DFT results

lanthanum gallium garnet (space group Ia-3d) by r2SCAN (on a learned potential's structures, which DFT didn't relax again where its forces were small, with any size correction from that potential's own relaxations) -> copper interstitial migration energy along the most favorable pathway 0.344 eV
InPS4 (space group I-4) by r2SCAN+rVV10 -> volume per atom 24.0 Å³/atom; vs expt.: volume = 23.87 Å³/atom (diffraction)
Mn11Pb8 (space group Pnma), (100) surface by RPBE -> DFT (RPBE) adsorption energy for N* -1.03 eV
BaSn2P2 (space group R-3m) by derived from HSE06, and from the study of doping limits (r2SCAN+rVV10, against HSE06's band edges) -> Fermi energy range ΔEF between the two doping limits 1.56 eV
Sr6CdHf(BO3)6 (space group R-3) by r2SCAN -> bulk modulus K 79 GPa
Ac4Pt3Te (space group P63/mmc) by HSE06 -> theoretical band gap Eg 0.00 eV
Cu24RuS32Sn3W4 (space group I-42m) by r2SCAN -> density 5.24 g/cm^3, formation energy ΔEcp relative to the most competing phases 62 meV per atom, cohesive energy 4.11 eV atom⁻¹
CrO6TeY (space group P-31c) by r2SCAN -> density 5.49 g/cm^3, formation energy ΔEcp relative to the most competing phases -15 meV per atom, cohesive energy 5.34 eV atom⁻¹